DFT results

Crystal  Symmetry  System  Method  Result  lab value
In2AlN2As  P3m1  -  DFT (LDA)  mean atomic volume 16.3 A^3/atom  -
TiRuPtZn  I-4m2  on the lattice of TiCoPtZn  HSEsol  calculated band gap E_g 0.00 eV  -
InCoF6  R-3  -  PET-OMat-S (machine-learned potential)  mean atomic volume 13.7 A^3/atom  -
YHfNi2  P4/mmm  fixed YHfIr2 cell  DFT (LDA)  density of states N(E) averaged over approximately E_F ± 0.2 eV 0.718 states/eV per atom; Fermi velocity averaged over the Fermi surface 3.921 10⁵ m/s  -
K5AgO2Se  P4/mmm  uniaxial strain ∥ [001]: -2%  r²SCAN+rVV10  calculated direct gap E_g,dir 1.829 eV  -
Mo2RhAl  P4/mmm  -  DFT-r2SCAN  bulk modulus K 230 GPa  -
Hg3Zn4Te7  R3m  R3m ordering, 14% unlike pairs  DFT-PBEsol  calculated band gap E_g 0.00 eV  -
Ba2Ni4Zn3Ga  P-4m2  -  DFT (LDA)  density of states N(E) averaged over approximately E_F ± 0.2 eV 0.609 states/eV per atom  -
Ti2ZrMoC4  C2/m  -  PET-OMat-S (machine-learned potential)  mean atomic volume 10.9 A^3/atom  -
B2 ruthenium aluminide  Pm-3m  -  DFT-r2SCAN  lattice parameter a 2.982 angstrom; mass density 8.015 g/cm3; avg. NN distance r_NN 2.583 angstrom  a = 2.992 Å (quoted from Fleischer et al.), density 7.95 g/cm³ (B2)
CaCoGe  P4/nmm  at 6 GPa  SevenNet-l3i5 (machine-learned potential)  mean atomic volume 17.8 A^3/atom  -
TlPbBr3  Pm-3m  -  DFT-r2SCAN  mass density 5.330 g/cm3; avg. NN distance r_NN 3.181 angstrom; lattice parameter a 5.876 angstrom; shortest interatomic distance involving Pb 2.938 angstrom  -